compound  space group  case  expt.  method  remark  result
ε-TiH$_2$  I4/mmm  under biaxial strain of -1.6% in the (001) plane  -  PBEsol  without LO-TO splitting  top optical phonon 1347 cm-1
monoclinic Ag$_3$VO$_4$  -  -  -  PBE  -  energy of formation -1.14 eV/atom
Ag$_4$CuNiSn$_2$  Pm  -  -  PET-OMat-S (machine-learned potential)  -  bulk modulus 82 GPa
GeTe  -  2D form  -  PBEsol  without LO-TO splitting  top optical phonon 194 cm-1
PbZnSe$_2$  R$\bar{3}$m  at 1 gigapascals  -  SCAN  -  density of states within about 0.2 eV of the Fermi level 0.031 states/eV per atom
ZrTaSi$_2$  P2$_1$/m  -  -  PET-OMat-S (machine-learned potential)  -  lowest optical phonon at the zone centre (negative if imaginary) 112.0 cm⁻¹
Hf$_2$Zr$_2$TiN$_5$  R$\bar{3}$m  under biaxial strain of +0.5% in the (0001) plane  -  PBEsol  -  density of states within about 0.2 eV of the Fermi level 0.370 states/eV per atom; energy relative to the unstrained cell 0.824 meV/atom; mean in-plane stress, positive in tension 2.401 GPa
SnSi$_3$  R3m  -  -  PBEsol  -  volume 23.3 Å³/atom
α-NaMnO2  C2/m  -  ordered moment = 2.92 μB (for Mn, neutron powder diffraction)  rSCAN  -  largest spin moment on one atom 3.660 μB
Na2CdSn  P63/mmc  -  -  BLYP  without LO-TO splitting  top optical phonon 155 cm-1
BiMnO$_3$  R3  -  -  PBEsol  not the ground state  volume 11.9 Å³/atom
YPd$_3$Ge  P4mm  under biaxial strain of +2% in the (001) plane  -  PET-MAD-S 1.6 (machine-learned potential)  -  volume 18.8 Å³/atom
Sc5AlN6  C2/m  +1% uniaxial strain along [100]  -  MACE-MPA-0 (machine-learned potential)  -  energy relative to the unstrained cell 1.176 meV/atom; uniaxial stress, positive in tension 3.380 GPa
MnCo3  Pm-3m  -  -  PET-OMat-S (machine-learned potential)  -  volume 10.3 Å³/atom
Pb$_3$W$_2$O$_9$  R$\bar{3}$c  -  -  LDA  -  volume 13.3 Å³/atom
MoSeS  P$\bar{6}$m2  under biaxial strain of -0.75% in the (0001) plane  -  GFN1-xTB (tight binding)  doubtful: it relaxed to a cell whose proportions differ from the given one's by over 8%  mean electron mass 1.49 m_e
rocksalt GeSe  Fm$\bar{3}$m  under biaxial strain of -1.5% in the (001) plane  unstrained GeSe (Pnma): volume = 22.91 Å³/atom (diffraction)  MS2  -  volume 21.0 Å³/atom
Sr2HfTaO6  C2/m  -  -  PBE  -  volume 13.7 Å³/atom
Ga$_3$AlAs$_3$Sb  Cm  -1.6% axial strain in the [001] direction  -  r2SCAN  doubtful  mean electron mass 0.08 m_e
ScInGa$_2$O$_6$  P$\bar{3}$m1  under biaxial strain of -2% in the (0001) plane  -  PBEsol  -  lattice constant a 3.244 Å; lattice constant c 12.12 Å; density 5.940 g/cm³; mean distance to the nearest neighbour 1.970 Å; shortest distance from O to its first shell of neighbours 1.873 Å; longest distance from O to its first shell of neighbours 2.173 Å
NiCu$_2$  Fm$\bar{3}$m  -  -  PBEsol  -  shear modulus (Hill average) 7.74 GPa; Young's modulus (Hill average) 22.79 GPa; elastic constant C11 141.1 GPa; elastic constant C12 133.9 GPa; elastic constant C44 12.87 GPa; Poisson's ratio (Hill average) 0.472
TaSi  P63/mmc  -  -  PBE  doubtful  mean Fermi velocity 3.796 10⁵ m/s
KB$_3$C$_5$  Amm2  -  -  PBEsol  -  energy of formation 0.16 eV/atom
PtIrGeSi  Pmn2$_1$  uniaxial [010] strain of +2%, laterally clamped  -  PBEsol  -  mean distance to the nearest neighbour 2.445 Å; shortest distance from Pt to its first shell of neighbours 2.466 Å; longest distance from Pt to its first shell of neighbours 3.015 Å